DFT results

VB2 (vanadium diboride) (space group R-3m) by r2SCAN (remark: without LO-TO splitting) -> highest zone-center phonon 989 cm⁻¹
Cu2HgGeSSe3 (space group Cm) by HSE06 -> formation energy -0.37 eV per atom
Mg2HgZn3S6 (space group P3m1) by HSEsol -> theoretical smallest direct gap 2.066 eV, hole mass (harmonic mean over directions) 0.559 m_e
Ba3MgSe4 (space group Pm-3m) by PBEsol -> electron effective mass 0.09 electron masses
RbYTe2 (space group R3m), lattice parameters set to CsYTe2 values by HSE06 -> theoretical band gap 2.17 eV
Cd5Sn3Se8 (space group R-3m), -3% biaxial strain in the (0001) plane by LDA -> theoretical band gap 0.00 eV
Y2ZrP3 (space group I4/mmm), +1% biaxial strain in the (001) plane by HSE06 -> lowest optical phonon at the zone centre (negative if imaginary) 106.2 cm⁻¹
ScInS3 (space group P21/m), +1.5% uniaxial strain along [010] by r2SCAN+D3(BJ) -> volume 24.7 Å³ per atom
ScTiNO2 (space group I2_12_12_1) by PBEsol+DMFT -> largest lasting moment of a d shell in the paramagnet 0.000 μB, largest instantaneous moment of a d shell 1.248 μB
V2FeNi9 (space group Immm) by rVV10 -> theoretical band gap 0.00 eV
CsAgI2 (space group P4/nmm) by PBEsol -> lowest optical phonon at the zone centre (negative if imaginary) 17.89 cm⁻¹, mean electronic relative permittivity 4.301, long-wavelength refractive index (mean over directions) 2.074, birefringence (extraordinary less ordinary index) -0.115
Zr2C (dizirconium carbide) (space group P4_2/mnm) by HSE06 -> density of states within about 0.2 eV of the Fermi level 0.501 states/eV per atom
HfTeH2 (space group R-3m) by rev-vdW-DF2 -> lowest optical phonon at the zone centre (negative if imaginary) 37.56 cm⁻¹
Mg3Zn2S5 (space group R-3m) by MACE-MPA-0 (machine-learned potential) -> volume 17.2 Å³ per atom
GaSF (space group R3m) by CHGNet 0.3.0+D3(BJ) (machine-learned potential) -> volume 19.7 Å³ per atom
YCuTe2 (space group P2/m) by M05 -> theoretical band gap 1.46 eV; vs experiment: YCuTe2 (low-temperature trigonal, P-3m1): band gap = 0.6 eV (ceramic)
Al3Co2 (space group P-3m1) by EAM (force field) -> shear modulus (Hill average) 64.78 GPa, Young's modulus (Hill average) 168.8 GPa, elastic constant C11 226.0 GPa, elastic constant C12 105.7 GPa, elastic constant C13 94.98 GPa, elastic constant C33 244.2 GPa
Ni2InSb (space group P-6m2) by r2SCAN -> formation energy -0.20 eV per atom
Si3N (space group P6_322) by MACE-MPA-0 (machine-learned potential) -> lowest optical phonon at the zone centre (negative if imaginary) -359.9 cm⁻¹
SnHf2SiO8 (space group Cmmm), on the lattice of SnGe2SiO8 by HSE06 -> theoretical band gap 4.18 eV
RbNaSn2Cl6 (space group R3) by AM05 (remark: doubtful: it includes the strain energy of another functional's geometry) -> formation energy -1.33 eV per atom
NaSrAs (space group F-43m) by AFQMC -> cohesive energy 2.880 eV/atom
CaAuCu (space group Imm2) by LDA -> formation energy -0.45 eV per atom
HfTiGe2 (space group P2/m) by GAM -> volume 16.8 Å³ per atom